First-principles data

HfMo3C4 (Cmmm) | r²SCAN | formation energy: -0.22 eV per atom
In2Al2PSb3 (No. 25) | r²SCAN+SOC (remark: doubtful: it includes the strain energy of another functional's geometry) | formation energy: -0.28 eV per atom
CuRh2Al (Fm-3m) | LAK | formation energy: -0.57 eV per atom
Hf3Sn2SSe9 (No. 156) | rVV10 | formation energy: -0.92 eV per atom
Na3YP2O8 (No. 12) | r²SCAN | formation energy: -2.77 eV per atom
Zr2VC3 (P-3m1) | revTPSS | formation energy: -0.80 eV per atom
calcium metatantalate (No. 12) | r²SCAN+D3(BJ)-ATM | formation energy: -3.26 eV per atom
selenium trioxide (No. 52) | MACE-MPA-0 (machine-learned potential) | formation energy: -0.35 eV per atom; vs measured: SeO3 (P-421c): formation enthalpy = -0.44 eV/atom (298 K)
ZrPd3B (Pm-3m) | PBEsol | formation energy: -0.35 eV per atom
ScIn3GaN5 (R3m) | HSE06 | formation energy: -0.36 eV per atom
GaAlIn2NAs3 (No. 25) | r²SCAN | formation energy: -0.27 eV per atom
cesium indium chloride CsInCl3 (No. 148) | r²SCAN | formation energy: -1.73 eV per atom
LaZn3Ga intermetallic (No. 107) | HSE06 | formation energy: -0.48 eV per atom
GePb10C (No. 156) | r²SCAN+SOC | formation energy: 0.48 eV per atom
Mg3HgSe2Te2 (R3m) | rSCAN (remark: doubtful: it includes the strain energy of another functional's geometry) | formation energy: -1.01 eV per atom
ScInO3 (Pna21) | PBEsol | formation energy: -2.57 eV per atom
AgNiZn2 intermetallic (No. 123) | HSE06 | formation energy: -0.07 eV per atom
zinc mercury selenide Zn3HgSe4 (No. 8) | PET-OMat-S+D3(BJ) (machine-learned potential) | formation energy: -0.51 eV per atom
BaSrScSbO6 (No. 216) | LDA | formation energy: -3.11 eV per atom
hafnium titanium vanadium nitride HfTi4VN6 (No. 123) | HSE06 (remark: doubtful: it includes the strain energy of another functional's geometry) | formation energy: -1.65 eV per atom
MgPb2SSe2 (No. 36) | PBEsol | formation energy: -0.75 eV per atom
TlK4CuO2S (No. 123) | LDA | formation energy: -1.04 eV per atom
barium platinum silicide BaPtSi3 (No. 107) | r²SCAN+SOC | formation energy: -0.64 eV per atom
potassium thorium iodide K2ThI6 (No. 162) | MS-B86bl (remark: doubtful: it includes the strain energy of another functional's geometry) | formation energy: -1.39 eV per atom
NiCu5Sn2 (Amm2) | optB86b-vdW (remark: doubtful: it includes the strain energy of another functional's geometry) | formation energy: -0.04 eV per atom
B4Al2N3P3 (No. 21) | PBEsol | formation energy: -0.30 eV per atom
Rb2TaSI5 (No. 107) | rSCAN (remark: doubtful: it includes the strain energy of another functional's geometry) | formation energy: -1.27 eV per atom
Sc4InN2S (P-6m2) | r²SCAN | formation energy: -1.75 eV per atom
Al2B (R-3m) | r²SCAN | formation energy: 0.03 eV per atom
SnCd6S3Te4 (No. 44) | PET-MAD-S 1.6 (machine-learned potential) | formation energy: -0.50 eV per atom
vanadium tungsten niobium silicide VW2NbSi8 (No. 123) | BEEF-vdW | formation energy: -0.37 eV per atom
tin dioxide (No. 12) | SCAN (remark: doubtful: it includes the strain energy of another functional's geometry) | formation energy: -1.87 eV per atom; vs measured: SnO2 (P42/mnm): formation enthalpy = -580.9 kJ/mol (298 K, Barin thermochemical tables)